{"formula": "sodalite-type MgO", "case": "(001) biaxial strain, ε = -1%", "xc": "PET-OMAD-S (machine-learned potential)", "volume [Å³ per atom]": 14.4, "experiment": "unstrained MgO (Fm-3m): volume = 9.28 Å³/atom (77 K, diffraction)"}
{"formula": "hexagonal MoS₄Ti", "sg": "P6̄m2, hexagonal", "xc": "PBE+D3(BJ)", "volume [Å³ per atom]": 17.7}
{"formula": "tetragonal CaO₆SrZr₂", "sg": "P4/mmm, tetragonal", "xc": "SevenNet-l3i5+D3(BJ) (machine-learned potential)", "volume [Å³ per atom]": 14.4}
{"formula": "R8 Si", "sg": "R3̄, rhombohedral", "case": "uniaxial strain ε = -1% along [0001]", "xc": "DFT (r2SCAN)", "volume [Å³ per atom]": 18.1, "experiment": "unstrained Si (Fd-3m): volume = 20.02 Å³/atom (diffraction)"}
{"formula": "rhombohedral KLuS₂", "sg": "R3̄m, rhombohedral", "xc": "DFT (PBE)", "volume [Å³ per atom]": 25.0, "experiment": "volume = 24.61 Å³/atom (301 K, diffraction)"}
{"formula": "Hf3Nb3C4", "sg": "P3m1", "case": "at 12 GPa", "xc": "MACE-MPA-0 (machine-learned potential)", "volume [Å³ per atom]": 13.5}
{"formula": "rock-salt LaTe", "sg": "Fm3̄m, cubic", "case": "(110) biaxial strain, ε = +0.75%", "xc": "DFT (r2SCAN)", "volume [Å³ per atom]": 34.5, "experiment": "unstrained LaTe (Fm-3m): volume = 33.22 Å³/atom (diffraction)"}
{"formula": "cubic I₃PbRb", "xc": "DFT (PBE)", "volume [Å³ per atom]": 52.1}
{"formula": "Cs2Tl2Br3Cl3", "sg": "Fmm2", "xc": "DFT (PBEsol)", "volume [Å³ per atom]": 36.0}
{"formula": "orthorhombic Nb₂O₅", "sg": "Pbam, orthorhombic", "xc": "SevenNet-l3i5 (machine-learned potential)", "remark": "doubtful: it relaxed to a cell whose proportions differ from the given one's by over 8%", "volume [Å³ per atom]": 18.6, "experiment": "Nb2O5 (C2/c): volume = 11.91 Å³/atom (diffraction)"}
{"formula": "W7Mo", "sg": "C2/m", "case": "+0.8% uniaxial strain along [010]", "xc": "SevenNet-l3i5 (machine-learned potential)", "volume [Å³ per atom]": 16.2}
{"formula": "trigonal HfMo₃N₆Ti₂", "sg": "P3m1, trigonal", "xc": "DFT (PBEsol)", "volume [Å³ per atom]": 10.0}
{"formula": "monoclinic AlInN₂", "sg": "Pm, monoclinic", "case": "44% unlike-species pairs, Pm ordering", "xc": "PET-OMAD-S (machine-learned potential)", "volume [Å³ per atom]": 10.5}
{"formula": "monoclinic CdMg₂Te₄Zn", "sg": "Pm, monoclinic", "xc": "DFT (PBE)", "volume [Å³ per atom]": 33.6}
{"formula": "monoclinic BaGa₈Sc", "sg": "C2/m, monoclinic", "xc": "PET-OMat-S (machine-learned potential)", "volume [Å³ per atom]": 21.0}
{"formula": "face-centered cubic Al", "case": "uniaxial strain ε = -1% along [111]", "xc": "EAM (force field)", "volume [Å³ per atom]": 16.3, "experiment": "unstrained Al (Fm-3m): volume = 16.60 Å³/atom (diffraction)"}
{"formula": "tetragonal O₆PbSc₂Sn", "sg": "P4/mmm, tetragonal", "xc": "DFT (PBE)", "volume [Å³ per atom]": 13.7}
{"formula": "monoclinic AsNb₂P₃Ta₂", "sg": "Cm, monoclinic", "case": "(010) biaxial strain, ε = -1.2%", "xc": "DFT (PBEsol)", "volume [Å³ per atom]": 15.7}
{"formula": "cubic FeMn", "sg": "Pm3̄m, cubic", "xc": "rev-vdW-DF2", "volume [Å³ per atom]": 10.8}
{"formula": "trigonal Pb₆S₅Se", "sg": "P3̄m1, trigonal", "case": "(0001) biaxial strain, ε = +3%", "xc": "CHGNet 0.3.0 (machine-learned potential)", "volume [Å³ per atom]": 28.0}
{"formula": "cubic BaTiO3", "sg": "Pm-3m", "case": "+4.5% uniaxial strain along [001]", "xc": "rigid-ion Morse (force field)", "volume [Å³ per atom]": 13.0, "experiment": "unstrained BaTiO3 (Pm-3m): volume = 12.86 Å³/atom (diffraction)"}
{"formula": "rhombohedral Cd₄S₂SeTe", "sg": "R3m, rhombohedral", "case": "(0001) biaxial strain, ε = +1%", "xc": "Stillinger-Weber (force field)", "volume [Å³ per atom]": 28.0}
{"formula": "orthorhombic Mo₃ReS₈", "sg": "Imm2, orthorhombic", "xc": "GFN1-xTB (tight binding)", "remark": "doubtful: it relaxed to a cell whose proportions differ from the given one's by over 8%", "volume [Å³ per atom]": 17.7}
{"formula": "CdZn4S5", "sg": "R3m", "case": "+1.5% uniaxial strain along [0001]", "xc": "DFT (PBEsol)", "volume [Å³ per atom]": 20.4}